Au3InSbBi [P21/m] by PBEsol -> closest atom–atom distance 2.744 Å
Ti3WAl2C2 [P3m1], Mo substituting for Ti (site 2 of 3), 1 in 12 by PBEsol -> D(E) averaged from about 0.4 eV below to about 0.4 eV above E<sub>F</sub> 0.423 states/eV per atom
Mg<sub>5</sub>Pd<sub>2</sub>Cu [Pbam], Ca atom occupying a Mg lattice site (13-fold site), 1 in every 20 substituted by r2SCAN -> D(E) averaged from about 0.4 eV below to about 0.4 eV above E<sub>F</sub> 0.328 states/eV per atom
MgZrSb [I4/mmm], (001)-oriented surface, 22.1 Å thick layer by PBEsol -> surface energy γ 0.61 J m-2
Na2SrCoO4 [I-4], (100) surface, 8.5 Å film by r2SCAN -> surface energy γ 0.88 J m-2
Sn2Ge2S3Se5 [Pm] by HSE06+D3 -> unit-cell parameter a 6.254 Å, b-axis lattice constant 7.272 Å, c-axis length 6.301 Å, crystal density 5.063 g/cc, average nearest-neighbor distance 2.499 Å, β (conventional cell) 90.92 degrees
CoPt<sub>2</sub>Ni<sub>2</sub>Si<sub>4</sub> [P3m1] by LDA -> D(E) averaged from about 0.2 eV below to about 0.2 eV above E<sub>F</sub> 0.473 states/eV per atom
Pt<sub>4</sub>Cu<sub>2</sub>Al<sub>9</sub> [P3m1], Ga atom occupying an Al lattice site (site 6 of 9), 1 in every 27 substituted by PBEsol -> D(E) averaged from about 0.4 eV below to about 0.4 eV above E<sub>F</sub> 0.202 states/eV per atom
LiInI<sub>4</sub>O<sub>12</sub>, Ge atom occupying an I lattice site (site 2 of 2) in a sheet, 1 in every 8 substituted by r²SCAN+D3(BJ)-ATM (remark: doubtful) -> valence band maximum below the vacuum level 7.32 eV
BiGaTeO<sub>6</sub> [P312], (11-20)-oriented surface, 7.8 Å thick layer by HSE06 -> calculated direct gap E<sub>g</sub>,dir 3.555 eV; vs experiment: bulk BiGaTeO6 (P312): band gap 3.49 eV (298 K, UV-vis diffuse reflectance)
Pt<sub>5</sub>Se<sub>9</sub>Te [P1], Bi atom occupying a Pt lattice site (site 5 of 5), 1 in every 10 substituted by LDA (remark: doubtful: it includes the strain energy of another functional's geometry) -> energy of substitution 1.57 eV
Sc3Cu7Zn2 [C2/m] by r2SCAN -> unit-cell parameter a 8.649 Å, b-axis lattice constant 4.994 Å, c-axis length 8.567 Å